DFT results

triclinic disodium disulfide (space group P-1)
functional: GGA-PBEsol
frequency of the lowest Γ-point optical mode (negative values denote imaginary frequencies): 109.2 cm-1
directionally averaged lattice thermal conductivity κL at room temperature: 1.831 W/mK
mean κ_lat of the monoisotopic crystal at room temperature: 1.832 W/mK

rhombohedral NiRhSi4 (space group R-3m)
functional: r²SCAN
bulk elastic modulus: 171 GPa

rhombohedral cesium hexafluoroiodate(V) (space group R-3), (10-10) biaxial strain, ε∥ = +2%, ε⊥ = 0
functional: evGW0@r2SCAN
calculated direct band gap: 7.477 eV

RbTaO3 (space group Pm-3m)
functional: r²SCAN
volume per atom: 13.1 Å³ per atom
measured: RbTaO3 (C2/m): volume = 16.53 Å³/atom (diffraction)

monoclinic In3Ca3S3ICl2 (space group Cm)
functional: optB88-vdW
remark: doubtful: it includes the strain energy of another functional's geometry
energy of mixing ΔE_mix (reference states: CaInSCl and CaInSI, both in space group R3m): 2.610 meV atom⁻¹

orthorhombic Be2TeO (space group Cmmm)
functional: evGW0@r2SCAN
absorption edge at α = 10 μm⁻¹: 4.587 eV
R at 589 nm: 18.59 %
index of refraction n for 589 nm light: 2.513
extinction coefficient at 589 nm: 0.077
index of refraction n for 193 nm light: 3.090
extinction coefficient at 193 nm: 1.653

rhombohedral GeSc2S4 (space group R3m)
functional: HSE03
calculated direct band gap: 1.433 eV

tetragonal ordered Mg0.5Zn0.5S (space group I-42d)
functional: OFR2
calculated direct band gap: 2.961 eV